Relaxed structures from a DFT study of interstitial As in PbSe (Fm-3m)

They can include metastable forms and reference structures, such as a clean host or a free molecule. Learned potentials proposed many of the starting structures, and made any amorphous part.

A periodic cell (AsPb27Se27, charge +2, atomic moments summing to 0.6 μB), relaxed in r2SCAN+rVV10 with forces of up to 0.16 eV/Å left:
55
Lattice="9.2109 0 -9.2109 0 9.2109 -9.2109 9.2109 9.2109 0" pbc="T T T"
Pb 15.401 15.38 -18.384
Se 9.23 9.218 -15.384
Pb 9.235 12.267 -15.375
Se 12.297 12.288 -15.367
Se 15.348 15.357 -15.353
Pb 9.202 6.135 -15.328
Pb 6.218 9.214 -15.278
Pb 15.379 12.317 -15.291
Pb 12.296 15.295 -15.31
Pb 12.329 9.204 -15.156
Pb 12.253 12.306 -12.357
Se 12.233 15.264 -12.384
Se 9.192 6.133 -12.314
Pb 12.263 6.149 -12.298
Se 6.142 9.197 -12.296
Pb 9.133 9.195 -12.344
Pb 6.145 12.276 -12.283
Se 9.194 12.256 -12.308
Se 15.325 12.253 -12.269
Pb 18.367 12.305 -12.307
Pb 15.354 15.32 -12.258
Se 12.267 9.178 -12.214
Pb 15.304 9.197 -12.226
As 4.036 8.361 -10.119
Pb 12.334 3.377 -9.255
Se 12.34 6.318 -9.276
Pb 18.265 9.207 -9.251
Pb 6.227 3.112 -9.186
Se 9.228 3.076 -9.243
Se 6.231 6.073 -9.19
Pb 9.185 6.097 -9.214
Se 9.324 9.205 -9.246
Se 15.299 9.203 -9.196
Pb 12.32 9.259 -9.233
Se 6.116 12.262 -9.195
Pb 9.207 12.292 -9.245
Se 12.286 12.261 -9.213
Se 9.283 15.367 -9.249
Pb 12.2 15.105 -9.114
Pb 6.474 9.341 -8.992
Se 2.741 9.75 -8.846
Se 3.079 6.169 -6.21
Se 9.221 6.156 -6.18
Pb 9.227 9.21 -6.158
Se 12.288 9.213 -6.225
Se 9.231 12.278 -6.179
Pb 3.103 3.085 -6.115
Se 6.144 3.063 -6.131
Pb 6.203 6.111 -6.104
Se 6.139 9.211 -6.105
Pb 12.083 9.28 -3.373
Se 6.096 6.131 -3.052
Pb 9.195 6.097 -3.118
Se 9.181 9.201 -3.102
Se 3.044 3.006 -3.049

A periodic cell (AsPb27Se27, charge +2, atomic moments summing to 0.6 μB), relaxed in r2SCAN+rVV10:
55
Lattice="9.2109 0 -9.2109 0 9.2109 -9.2109 9.2109 9.2109 0" pbc="T T T"
Se 9.276 9.206 -15.425
Se 12.298 12.241 -15.403
Se 15.373 15.41 -15.375
Pb 6.524 8.985 -15.007
Se 12.285 9.213 -12.354
Se 9.198 6.168 -12.328
Se 6.095 9.202 -12.264
Pb 9.216 9.231 -12.302
Se 9.2 12.274 -12.324
Pb 12.245 12.349 -12.332
Se 15.341 12.279 -12.317
Pb 15.335 15.274 -12.276
Se 12.271 15.37 -12.335
Pb 11.946 9.041 -9.578
Se 15.544 9.075 -9.467
Se 9.194 3.076 -9.256
Pb 9.16 6.081 -9.269
Se 12.262 6.213 -9.268
Pb 9.192 12.344 -9.281
Se 12.221 12.407 -9.299
Pb 15.315 12.365 -9.265
Pb 12.229 15.331 -9.295
Se 9.187 15.371 -9.256
Se 6.121 6.117 -9.237
Pb 6.101 9.22 -9.224
Se 9.178 9.216 -9.241
Se 3.135 9.29 -9.183
Se 6.12 12.233 -9.24
As 13.885 9.77 -7.703
Se 6.076 9.287 -6.258
Pb 9.198 3.136 -6.185
Se 3.088 6.119 -6.193
Pb 6.166 6.114 -6.157
Pb 12.261 6.093 -6.179
Se 9.225 6.155 -6.187
Pb 3.11 9.218 -6.217
Pb 9.142 9.224 -6.167
Pb 6.128 12.281 -6.195
Se 9.219 12.28 -6.183
Pb 12.266 12.352 -6.205
Pb 9.264 15.271 -6.191
Se 6.19 3.199 -6.139
Se 12.082 9.104 -5.99
Pb 3.047 6.071 -3.158
Pb 6.143 9.229 -3.206
Pb 3.034 0.017 -3.052
Se 3.058 3.073 -3.116
Pb 6.13 3.134 -3.133
Pb 9.196 6.134 -3.121
Se 6.126 6.155 -3.099
Se 9.194 9.209 -3.115
Pb 9.194 12.305 -3.124
Pb 0.077 0.021 -0.066
Pb 3.052 3.074 -0.051
Pb 6.13 6.074 -0.064

A periodic cell (AsPb27Se27, atomic moments summing to 0.6 μB), relaxed in r2SCAN+rVV10:
55
Lattice="9.2109 0 -9.2109 0 9.2109 -9.2109 9.2109 9.2109 0" pbc="T T T"
Pb 15.663 15.481 -18.228
Se 9.168 9.154 -15.383
Se 12.231 12.221 -15.362
Pb 6.134 9.194 -15.29
Pb 9.184 12.209 -15.317
Se 15.258 15.308 -15.328
Pb 12.277 15.266 -15.137
Se 9.22 6.059 -12.303
Pb 9.2 9.146 -12.27
Se 12.251 9.137 -12.287
Se 6.12 9.166 -12.302
Se 9.182 12.188 -12.318
Pb 12.306 12.244 -12.267
Se 15.324 12.22 -12.302
Pb 9.183 15.267 -12.303
Pb 6.149 12.242 -12.232
Se 12.299 15.283 -12.216
Pb 15.33 15.301 -12.233
As 13.205 5.334 -9.995
Se 9.216 2.977 -9.256
Pb 12.336 9.437 -9.26
Se 12.33 12.372 -9.287
Pb 6.148 3.076 -9.178
Pb 8.992 6.035 -9.248
Pb 3.106 6.142 -9.231
Se 6.068 6.108 -9.237
Se 3.036 9.148 -9.236
Pb 6.186 9.213 -9.185
Se 9.159 9.152 -9.235
Se 15.296 9.226 -9.225
Se 6.248 12.171 -9.221
Pb 9.212 12.198 -9.201
Se 9.403 15.249 -9.24
Pb 9.244 18.343 -9.215
Pb 2.972 12.054 -9.082
Se 11.775 6.647 -8.739
Se 2.988 6.073 -6.258
Se 6.099 3.019 -6.155
Se 6.092 9.177 -6.15
Se 9.155 12.22 -6.166
Pb 9.21 15.283 -6.152
Pb 6.175 6.099 -6.099
Se 9.144 6.088 -6.147
Pb 3.066 9.146 -6.121
Pb 9.215 9.134 -6.147
Se 12.236 9.175 -6.145
Pb 6.158 12.228 -6.123
Pb 12.277 12.188 -6.129
Pb 2.982 6.114 -3.33
Se 3.026 2.938 -3.204
Se 6.2 6.089 -3.15
Se 9.183 9.134 -3.097
Pb 6.155 9.162 -3.07
Pb 12.28 9.181 -3.107
Pb 9.228 12.194 -3.092

A periodic cell (AsPb27Se27, atomic moments summing to 0.6 μB), relaxed in r2SCAN+rVV10:
55
Lattice="9.2109 0 -9.2109 0 9.2109 -9.2109 9.2109 9.2109 0" pbc="T T T"
Pb 12.715 12.533 -18.041
Se 9.146 9.132 -15.379
Se 15.289 15.283 -15.398
Pb 12.258 15.348 -15.253
Pb 15.325 18.341 -15.346
Pb 9.168 12.186 -15.177
Se 12.129 12.212 -15.215
Se 15.314 12.182 -12.36
Se 9.156 6.05 -12.314
Se 6.083 9.1 -12.339
Se 12.216 9.148 -12.276
Pb 9.22 9.162 -12.269
Pb 6.128 12.186 -12.311
Se 12.232 15.326 -12.282
Pb 15.327 15.289 -12.277
Pb 3.062 9.162 -12.219
Se 9.212 12.189 -12.238
Pb 12.233 12.229 -12.199
As 10.476 2.36 -10.19
Se 6.11 6.058 -9.251
Se 15.355 9.097 -9.272
Se 9.252 9.284 -9.271
Se 6.39 12.171 -9.319
Pb 9.291 12.286 -9.258
Se 9.194 15.38 -9.257
Pb 3.123 6.133 -9.158
Se 12.235 6.187 -9.215
Pb 9.242 6.3 -9.232
Se 3.183 9.071 -9.177
Pb 6.163 9.131 -9.21
Pb 12.299 9.222 -9.166
Se 12.278 12.228 -9.191
Pb 15.193 12.171 -9.248
Pb 6.21 15.303 -9.223
Pb 9.188 18.313 -9.183
Se 8.85 3.418 -8.847
Se 6.062 3.009 -6.192
Se 9.148 6.09 -6.168
Se 6.076 9.14 -6.184
Pb 6.129 12.203 -6.167
Se 9.102 12.211 -6.243
Se 3.008 6.097 -6.138
Pb 6.132 6.063 -6.149
Pb 3.063 9.147 -6.1
Pb 9.193 9.117 -6.138
Se 12.219 9.139 -6.13
Pb 12.293 12.227 -6.113
Pb 9.195 15.312 -6.139
Pb 9.036 12.26 -3.357
Se 3.165 3.031 -3.16
Se 9.106 9.058 -3.2
Se 6.092 6.051 -3.112
Pb 9.185 6.104 -3.103
Pb 6.127 9.102 -3.094
Pb 3.065 6.08 -3.047

A periodic cell (AsPb27Se27, charge -1), relaxed in r2SCAN+rVV10:
55
Lattice="9.2109 0 -9.2109 0 9.2109 -9.2109 9.2109 9.2109 0" pbc="T T T"
Se 9.149 9.18 -15.388
Se 15.311 15.439 -15.429
Se 12.26 12.224 -15.298
Pb 9.328 12.258 -15.285
Pb 15.422 12.365 -15.333
Pb 12.322 15.292 -15.269
Se 12.236 9.063 -12.4
Pb 9.243 9.187 -12.351
Se 6.155 9.273 -12.394
Se 9.287 12.246 -12.36
Se 15.499 12.418 -12.448
Se 9.232 6.119 -12.337
Pb 6.223 6.228 -12.322
Pb 3.137 9.178 -12.302
Pb 6.273 12.344 -12.277
Pb 9.315 15.313 -12.254
Se 12.313 15.287 -12.311
Pb 15.379 9.343 -12.196
Pb 12.571 12.113 -12.06
As 13.852 10.89 -9.494
Se 9.483 2.951 -9.315
Se 12.259 6.041 -9.255
Se 6.078 6.342 -9.311
Se 9.014 9.099 -9.274
Se 15.758 9.052 -9.276
Se 3.159 9.234 -9.289
Se 6.127 12.348 -9.326
Se 9.175 15.268 -9.262
Pb 9.279 6.084 -9.217
Pb 3.136 6.256 -9.203
Pb 0.2 9.155 -9.232
Pb 6.108 9.318 -9.218
Pb 9.081 12.229 -9.229
Pb 6.204 15.349 -9.217
Pb 11.928 8.941 -9.143
Pb 3.184 12.236 -9.146
Se 11.922 12.588 -9.14
Pb 6.628 3.485 -8.928
Se 3.038 6.101 -6.177
Se 9.176 6.118 -6.205
Se 12.212 9.126 -6.166
Pb 15.329 9.309 -6.233
Pb 12.332 12.23 -6.154
Se 9.187 12.261 -6.204
Se 6.109 3.168 -6.103
Pb 0.05 6.118 -6.138
Pb 6.178 6.253 -6.073
Pb 3.077 9.181 -6.114
Pb 9.189 9.196 -6.114
Se 6.098 9.262 -6.138
Pb 0.144 3.041 -3.088
Se 3.122 3.019 -3.131
Pb 3.16 6.075 -3.087
Se 6.163 6.232 -3.141
Se 9.222 9.164 -3.143

A periodic cell (AsPb27Se27, charge -1), relaxed in r2SCAN+rVV10:
55
Lattice="9.2109 0 -9.2109 0 9.2109 -9.2109 9.2109 9.2109 0" pbc="T T T"
Pb 12.286 12.275 -18.372
As 16.105 15.99 -16.107
Se 9.298 9.268 -15.402
Pb 12.282 9.251 -15.35
Se 12.203 12.279 -15.37
Pb 9.236 12.233 -15.343
Se 14.685 14.8 -14.704
Se 9.133 6.133 -12.345
Se 6.108 9.237 -12.289
Pb 9.217 9.214 -12.325
Se 12.229 9.224 -12.283
Pb 15.355 9.238 -12.294
Se 15.307 12.236 -12.269
Se 9.165 12.257 -12.318
Pb 12.319 12.307 -12.277
Pb 9.217 15.354 -12.27
Se 12.181 15.348 -12.236
Pb 6.178 6.223 -12.019
Se 9.206 3.061 -9.27
Se 9.216 9.23 -9.271
Se 15.348 9.278 -9.335
Se 6.109 12.233 -9.255
Se 9.279 15.369 -9.327
Pb 9.194 6.125 -9.211
Se 12.287 6.161 -9.185
Se 3.062 9.242 -9.239
Pb 6.159 9.181 -9.193
Pb 12.311 9.227 -9.22
Pb 15.374 12.248 -9.217
Pb 9.249 12.274 -9.225
Se 12.259 12.286 -9.234
Pb 12.264 15.366 -9.217
Pb 9.202 18.397 -9.209
Se 6.165 6.144 -9.117
Se 6.116 3.141 -6.171
Pb 6.139 6.132 -6.154
Se 9.095 6.128 -6.229
Pb 11.999 6.225 -6.173
Se 6.149 9.185 -6.199
Pb 9.184 9.162 -6.176
Se 12.243 9.267 -6.164
Pb 6.263 12.108 -6.195
Se 9.23 12.209 -6.184
Pb 6.062 0.119 -6.085
Pb 3.14 3.112 -6.108
Pb 0.23 6.01 -6.08
Se 3.213 6.195 -6.127
Se 6.066 6.151 -3.228
Pb 3.057 0.018 -3.057
Se 3.021 3.067 -3.086
Pb 6.155 3.099 -3.099
Pb 3.091 6.167 -3.097
Se 9.186 9.22 -3.118
Pb 0.003 3.052 -3.048
Pb 6.056 6.029 -0.234

A periodic cell (AsPb27Se27, charge -1), relaxed in r2SCAN+rVV10 with forces of up to 0.11 eV/Å left:
55
Lattice="9.2109 0 -9.2109 0 9.2109 -9.2109 9.2109 9.2109 0" pbc="T T T"
Se 12.156 12.131 -15.513
Se 15.541 15.373 -15.537
Se 9.159 9.164 -15.365
Pb 9.171 12.212 -15.354
Pb 6.121 9.184 -15.307
Pb 15.271 12.343 -15.25
As 13.662 14.916 -13.66
Se 12.325 9.351 -12.351
Pb 12.428 12.419 -12.399
Se 9.46 6.062 -12.29
Pb 9.326 9.202 -12.28
Se 9.257 12.189 -12.29
Pb 6.189 12.274 -12.251
Se 6.193 9.228 -12.238
Se 15.508 12.126 -12.165
Se 11.965 15.54 -11.962
Pb 6.542 6.309 -11.939
Se 12.265 6.081 -9.461
Se 3.054 9.177 -9.258
Pb 12.298 9.203 -9.292
Se 12.278 12.198 -9.261
Pb 6.152 15.278 -9.257
Se 9.2 3.015 -9.214
Pb 9.224 6.071 -9.234
Se 9.195 9.162 -9.222
Se 15.342 9.163 -9.183
Se 6.138 12.197 -9.166
Pb 9.223 12.224 -9.215
Pb 15.359 12.216 -9.158
Se 9.185 15.315 -9.202
Pb 9.23 18.364 -9.209
Pb 3.06 6.053 -9.091
Se 6.103 6.07 -9.052
Pb 6.142 9.203 -9.122
Pb 11.938 6.275 -6.538
Se 3.024 6.058 -6.188
Pb 3.034 9.212 -6.184
Se 12.209 9.214 -6.223
Se 9.152 12.195 -6.152
Pb 12.266 12.269 -6.173
Pb 9.261 15.275 -6.156
Se 6.083 3.045 -6.096
Se 9.04 6.074 -6.126
Pb 9.151 9.198 -6.122
Se 6.088 9.284 -6.114
Pb 6.033 6.152 -6.029
Pb 3.205 6.204 -3.197
Pb 3.139 0.051 -3.109
Pb 0.079 3.01 -3.072
Se 3.138 3.093 -3.144
Pb 9.096 6.048 -3.062
Se 9.233 9.164 -3.076
Se 6.189 6.056 -3.027
Pb 6.213 9.211 -3.006
Pb 3.078 3.012 -0.066

A periodic cell (AsPb27Se27, atomic moments summing to 0.6 μB), relaxed in r2SCAN+rVV10 with forces of up to 0.22 eV/Å left:
55
Lattice="9.2109 0 -9.2109 0 9.2109 -9.2109 9.2109 9.2109 0" pbc="T T T"
Se 12.16 12.138 -15.491
Se 15.526 15.426 -15.502
Se 9.172 9.156 -15.387
Pb 9.19 12.187 -15.38
Pb 6.135 9.226 -15.324
Pb 15.314 12.27 -15.284
As 13.86 14.757 -13.583
Se 9.446 6.072 -12.399
Pb 9.314 9.22 -12.299
Se 6.156 9.278 -12.269
Se 12.306 9.303 -12.335
Se 9.256 12.213 -12.33
Pb 12.354 12.282 -12.33
Pb 15.423 9.225 -12.217
Se 15.473 12.147 -12.19
Pb 6.181 12.306 -12.247
Se 12.062 15.542 -12.042
Pb 6.59 6.425 -11.851
Pb 9.191 6.082 -9.253
Se 12.205 6.084 -9.319
Se 12.245 12.214 -9.258
Se 9.163 15.315 -9.257
Se 9.176 3.024 -9.25
Se 3.04 9.17 -9.248
Se 9.178 9.17 -9.248
Pb 12.28 9.206 -9.249
Se 15.317 9.182 -9.188
Pb 3.053 12.193 -9.24
Se 6.101 12.225 -9.173
Pb 9.203 12.232 -9.225
Pb 15.355 12.221 -9.169
Pb 6.148 15.303 -9.242
Pb 9.21 18.363 -9.225
Pb 6.128 9.228 -9.117
Pb 12.243 15.282 -9.118
Se 6.022 6.083 -9.008
Pb 12.01 6.176 -6.443
Se 9.126 6.075 -6.22
Pb 3.038 9.202 -6.183
Se 12.233 9.151 -6.194
Se 9.161 12.203 -6.186
Pb 9.26 15.279 -6.186
Se 6.087 3.07 -6.113
Se 3.061 6.065 -6.146
Pb 9.177 9.2 -6.148
Se 6.097 9.27 -6.123
Pb 12.281 12.252 -6.147
Pb 6.065 6.131 -6.039
Pb 3.18 6.158 -3.15
Pb 3.11 0.077 -3.085
Se 3.115 3.113 -3.129
Pb 9.143 6.079 -3.084
Se 9.232 9.174 -3.111
Pb 9.261 12.219 -3.076
Se 6.193 6.1 -3.019

A periodic cell (AsPb27Se27, charge +2, atomic moments summing to 0.6 μB), relaxed in r2SCAN+rVV10 with forces of up to 0.21 eV/Å left:
55
Lattice="9.2109 0 -9.2109 0 9.2109 -9.2109 9.2109 9.2109 0" pbc="T T T"
As 13.15 13.141 -16.27
Se 9.219 9.194 -15.356
Pb 18.36 15.388 -15.36
Pb 6.192 9.175 -15.32
Se 15.441 15.424 -15.285
Se 11.927 11.727 -14.965
Se 9.231 6.121 -12.283
Pb 3.074 9.203 -12.264
Pb 9.202 9.224 -12.308
Se 12.297 9.211 -12.273
Se 9.234 12.273 -12.283
Se 12.297 15.334 -12.328
Pb 6.171 6.175 -12.247
Pb 12.262 6.197 -12.23
Se 6.149 9.222 -12.24
Pb 15.349 9.189 -12.229
Pb 6.203 12.284 -12.193
Se 15.359 12.285 -12.224
Pb 12.317 12.296 -12.081
Pb 9.154 6.163 -9.258
Se 12.245 6.209 -9.284
Pb 12.224 9.162 -9.289
Pb 18.33 9.168 -9.25
Pb 9.114 12.271 -9.268
Se 9.176 3.067 -9.213
Pb 15.306 6.159 -9.194
Se 3.048 9.24 -9.167
Pb 6.117 9.203 -9.207
Se 9.192 9.217 -9.205
Se 15.324 9.232 -9.163
Se 6.14 12.286 -9.192
Se 9.199 15.341 -9.205
Pb 12.223 15.32 -9.237
Pb 6.074 3.078 -9.148
Se 6.109 6.143 -9.148
Se 12.264 12.293 -9.127
Pb 9.029 3.065 -6.178
Se 3.132 5.952 -6.181
Pb 3.083 8.898 -6.202
Pb 9.149 9.193 -6.182
Pb 12.294 12.222 -6.156
Se 6.071 3.081 -6.1
Pb 6.15 6.12 -6.103
Se 9.28 6.113 -6.139
Se 12.275 9.225 -6.119
Se 6.105 9.251 -6.095
Se 9.298 12.274 -6.144
Pb 12.158 6.388 -6.019
Pb 6.426 12.203 -5.933
Se 3.083 3.075 -3.153
Pb 9.165 6.143 -3.051
Se 9.241 9.209 -3.083
Pb 9.203 12.274 -3.089
Se 6.151 6.137 -3.03
Pb 2.851 2.952 -0.302

A periodic cell (AsPb64Se64, charge +2, atomic moments summing to 0.6 μB), relaxed in r2SCAN+rVV10:
129
Lattice="-12.2813 0 12.2813 0 12.2813 12.2813 -12.2813 12.2813 0" pbc="T T T"
Pb -3.064 3.065 0.005
Pb -6.135 6.126 0.042
Pb -9.224 9.207 0.066
Pb -6.146 3.068 3.077
Se -3.081 3.063 3.067
Pb -0.014 3.055 3.056
Se -6.161 6.142 3.09
Pb -3.083 6.116 3.078
Se -9.214 9.196 3.098
Se -12.291 12.268 3.06
Pb -9.233 12.271 3.076
Pb -6.143 9.21 3.176
Pb -6.142 0.062 6.136
Se -6.151 3.099 6.146
Pb -3.079 3.072 6.124
Se -9.232 6.123 6.119
Pb -6.149 6.129 6.133
Se -3.106 6.139 6.14
Pb -0.018 6.094 6.098
Pb -15.287 9.204 6.128
Se -12.255 9.196 6.136
Pb -9.225 9.2 6.125
Se -9.215 12.249 6.137
Se -15.355 12.28 6.145
Pb -12.275 12.27 6.117
Se -12.297 15.33 6.131
Pb -9.25 15.335 6.1
Se -6.144 9.213 6.192
Pb -3.103 9.202 6.155
Pb -6.146 12.264 6.163
Pb -9.217 0.067 9.21
Pb -12.275 3.069 9.204
Se -9.205 3.102 9.2
Pb -6.13 3.171 9.221
Pb -15.309 6.125 9.216
Se -12.261 6.142 9.189
Pb -9.218 6.131 9.202
Se -6.138 6.189 9.214
Pb -3.087 6.154 9.207
Se -15.177 9.201 9.191
Pb -12.175 9.211 9.208
Se -9.159 9.215 9.208
Pb -6.122 9.238 9.23
Se -3.062 9.213 9.213
Pb -0.061 9.205 9.193
Se -12.259 12.275 9.201
Pb -9.188 12.264 9.205
Se -6.132 12.295 9.22
Se -18.426 12.42 9.209
Pb -15.249 12.379 9.203
Pb -12.293 15.331 9.203
Se -9.212 15.331 9.203
Pb -6.13 15.326 9.222
Se -15.349 15.368 9.208
Pb -9.36 18.248 9.236
Se -12.3 18.413 9.196
Pb -17.92 9.676 9.711
Se -9.21 6.142 12.244
Pb -9.195 9.204 12.249
Se -9.217 18.415 12.248
Se -12.284 3.065 12.269
Pb -9.226 3.075 12.271
Se -15.35 6.146 12.282
Pb -12.272 6.118 12.267
Pb -6.144 6.155 12.267
Se -12.265 9.206 12.271
Se -6.138 9.214 12.292
Se -21.488 12.283 12.279
Se -15.358 12.274 12.275
Pb -12.277 12.295 12.289
Se -9.207 12.273 12.269
Pb -6.129 12.303 12.304
Se -3.07 12.28 12.281
Se -12.281 15.349 12.27
Pb -9.212 15.335 12.295
Se -6.143 15.349 12.284
Se -18.425 15.37 12.284
Pb -15.336 15.352 12.297
Se -15.361 18.425 12.271
Pb -12.293 18.417 12.288
Pb -15.334 21.498 12.299
Se -12.285 21.487 12.269
Pb -15.252 9.2 12.38
Pb -18.43 12.38 12.383
Se -18.442 9.203 12.454
Se -12.304 6.133 15.328
Pb -9.252 6.094 15.333
Pb -12.312 9.202 15.32
Se -9.227 9.199 15.318
Pb -6.158 9.205 15.295
Se -12.288 12.271 15.345
Pb -9.217 12.299 15.334
Se -21.5 15.33 15.335
Pb -18.429 15.332 15.341
Pb -12.293 15.342 15.339
Se -9.218 15.343 15.346
Se -18.435 18.413 15.333
Pb -15.344 18.415 15.339
Se -12.294 18.416 15.338
Pb -9.227 18.404 15.349
Se -15.363 21.485 15.348
Pb -12.293 21.484 15.339
Se -15.361 9.204 15.367
Se -18.431 12.274 15.375
Pb -15.344 12.294 15.355
Se -6.15 12.273 15.356
Pb -3.074 12.278 15.353
Se -15.361 15.347 15.351
Pb -9.407 9.241 18.225
Pb -18.394 18.252 18.276
Se -12.315 9.199 18.406
Se -9.222 12.249 18.411
Se -15.365 12.27 18.426
Pb -12.299 12.299 18.416
Se -18.429 15.33 18.421
Pb -15.338 15.333 18.42
Se -12.286 15.343 18.414
Pb -9.227 15.351 18.405
Se -21.558 18.362 18.355
Se -15.383 18.412 18.415
Pb -12.283 18.404 18.405
Se -18.34 21.571 18.375
As -19.581 20.471 20.346
Pb -15.33 12.302 21.503
Se -12.278 12.274 21.483
Se -15.348 15.348 21.489
Se -18.375 18.407 21.537
Se -21.544 21.579 21.578
Pb -12.28 12.28 24.558

A periodic cell (AsPb64Se64, charge -1), relaxed in r2SCAN+rVV10:
129
Lattice="-12.2813 0 12.2813 0 12.2813 12.2813 -12.2813 12.2813 0" pbc="T T T"
Pb -12.288 12.274 0.05
Pb -0.261 3.126 3.048
Pb -9.157 11.988 3.034
Se -3.227 3.066 3.089
Pb -3.097 6.149 3.077
Se -6.116 6.161 3.058
Se -9.209 9.019 3.081
Pb -6.129 9.177 3.071
Se -12.358 12.2 3.093
Pb -6.144 0.007 6.135
Se -6.157 3.07 6.116
Pb -12.267 6.14 6.137
Se -9.209 6.121 6.114
Pb -6.154 6.128 6.136
Se -3.076 6.149 6.146
Se -6.135 9.206 6.142
Pb -12.266 12.303 6.143
Pb -15.351 9.213 6.153
Se -12.286 9.211 6.163
Pb -9.21 9.19 6.169
Pb -3.072 9.213 6.153
Se -9.213 12.202 6.233
Se -15.355 12.277 6.164
Pb -6.17 12.27 6.161
Pb -15.363 15.356 6.172
Se -12.354 15.356 6.234
Pb -12.298 18.401 6.167
Pb -9.174 15.403 6.404
Se -9.184 3.09 9.028
Pb -9.204 0.005 9.203
Pb -12.267 3.074 9.21
Pb -15.346 6.142 9.216
Se -12.278 6.141 9.225
Pb -9.205 6.143 9.202
Se -6.126 6.152 9.204
Pb -18.418 9.21 9.21
Se -15.347 9.213 9.222
Pb -12.278 9.213 9.226
Se -9.205 9.213 9.216
Pb -6.133 9.208 9.216
Se -3.062 9.216 9.22
Se -18.419 12.278 9.216
Pb -15.346 12.283 9.226
Se -12.284 12.276 9.235
Pb -9.205 12.264 9.239
Se -6.13 12.284 9.223
Pb -3.066 12.284 9.227
Pb -6.128 15.348 9.238
Pb -18.409 15.351 9.207
Se -15.342 15.355 9.222
Pb -12.294 15.356 9.239
Pb -15.349 18.426 9.22
Se -12.273 18.43 9.232
Pb -9.207 18.431 9.238
Pb -12.276 21.495 9.228
Se -9.21 15.347 9.374
Pb -9.253 3.004 12.112
Se -9.192 6.226 12.206
Se -18.328 15.362 12.202
Se -12.269 3.07 12.327
Pb -18.405 6.142 12.268
Se -15.333 6.147 12.287
Pb -12.246 6.144 12.285
Se -18.409 9.219 12.281
Pb -15.342 9.213 12.292
Se -12.275 9.214 12.299
Pb -9.201 9.222 12.281
Se -6.124 9.22 12.276
Se -21.487 12.277 12.321
Pb -18.409 12.305 12.281
Se -15.341 12.28 12.299
Pb -12.264 12.292 12.303
Se -9.206 12.311 12.32
Pb -6.149 12.284 12.304
Se -3.066 12.286 12.291
Pb -9.204 15.349 12.345
Pb -15.334 15.354 12.286
Se -12.244 15.353 12.318
Se -6.107 15.365 12.26
Pb -3.087 15.352 12.286
Pb -18.43 18.403 12.292
Se -15.332 18.434 12.281
Pb -12.27 18.413 12.306
Se -9.188 18.444 12.263
Pb -15.347 21.493 12.291
Se -12.27 21.491 12.292
Pb -9.202 21.461 12.279
As -20.812 16.035 14.695
Se -9.19 9.411 15.345
Se -15.152 15.372 15.347
Se -9.184 15.362 15.341
Se -18.336 18.505 15.339
Se -12.279 6.127 15.37
Pb -9.271 6.336 15.407
Se -15.34 9.22 15.363
Pb -12.273 9.236 15.366
Pb -6.13 9.219 15.351
Se -18.444 12.274 15.363
Pb -15.326 12.287 15.366
Se -12.306 12.258 15.382
Pb -9.206 12.328 15.364
Se -6.164 12.31 15.361
Pb -18.233 15.277 15.404
Pb -6.192 15.345 15.356
Pb -12.232 15.354 15.368
Pb -15.336 18.427 15.356
Se -12.244 18.402 15.365
Pb -9.21 18.35 15.355
Se -15.344 21.496 15.362
Pb -12.299 21.473 15.366
Pb -15.365 24.545 15.367
Se -22.155 14.665 16.017
Se -12.282 9.209 18.439
Pb -9.21 9.232 18.423
Se -15.357 12.281 18.438
Se -18.445 15.349 18.421
Pb -15.331 15.355 18.427
Pb -9.209 15.351 18.389
Se -21.497 18.409 18.422
Pb -18.419 18.422 18.383
Se -15.35 18.422 18.434
Se -18.422 21.493 18.427
Pb -12.291 12.279 18.452
Se -9.221 12.258 18.463
Se -12.306 15.345 18.469
Se -12.277 12.281 21.52
Se -15.338 15.355 21.499
Se -18.413 18.426 21.484
Se -21.486 21.5 21.493
